ordered ZnTe0.75S0.25 (space group Cm, No. 8) by r²SCAN+rVV10 -> volume 25.9 Å³ per atom
CO2 (space group P3221) by r2SCAN -> volume 7.1 Å³ per atom; vs observed: CO2 (Pa-3): volume = 14.82 Å³/atom (150 K, diffraction)
ilmenite-type manganese metastannate by PBEsol -> volume 12.0 Å³ per atom; vs observed: volume = 12.02 Å³/atom (diffraction)
Ag2Ta (space group I4/mmm, No. 139), under 9 GPa pressure by EAM (force field) (remark: doubtful: it relaxed to a cell whose proportions differ from the given one's by over 8%) -> volume 16.4 Å³ per atom
ordered InP0.5As0.5 (space group P3m1, No. 156) by PBE -> volume 28.0 Å³ per atom
Zr2PbSnO6 (space group Pmm2, No. 25), [010] axis strained uniaxially by +1.5% by SevenNet-l3i5 (machine-learned potential) -> volume 15.2 Å³ per atom
SnAg2MgS4 (space group I-4, No. 82) by PBEsol -> volume 23.2 Å³ per atom
ordered Hg0.5Zn0.5Se (space group P3m1, No. 156), (10-10) biaxial strain, ε = -1.6% by Stillinger-Weber (force field) -> volume 24.8 Å³ per atom
BiSrRb (space group Imm2, No. 44) by PET-MAD-S 1.6 (machine-learned potential) -> volume 43.3 Å³ per atom
Ba2ScTaO6 (space group P4/mmm) by SevenNet-l3i5 (machine-learned potential) -> volume 14.5 Å³ per atom
Sb2SSeTe (space group R3m, No. 160), (0001) biaxial strain, ε = +0.75% by PET-MAD-S 1.6+D3(BJ) (machine-learned potential) -> volume 28.0 Å³ per atom
ordered In0.5Ga0.5N (space group Cm, No. 8), [100] axis strained uniaxially by -1.5% by PET-OMat-S (machine-learned potential) -> volume 13.7 Å³ per atom
cubic barium ruthenium trioxide, under 4 GPa pressure by PBEsol -> volume 12.3 Å³ per atom; vs observed: BaRuO3 (R-3m) at ambient pressure: volume = 13.78 Å³/atom (diffraction)
TiSi (space group F-43m), at 12 GPa by MS2 -> volume 21.1 Å³ per atom
Na3BiSe3 (space group P213), at 2 GPa by PBE -> volume 24.2 Å³ per atom
umangite (Cu3Se2), (001) biaxial strain, ε = +1% by PET-MAD-S 1.6 (machine-learned potential) -> volume 17.5 Å³ per atom; vs observed: unstrained Cu3Se2 (P-421m): volume = 17.54 Å³/atom (diffraction)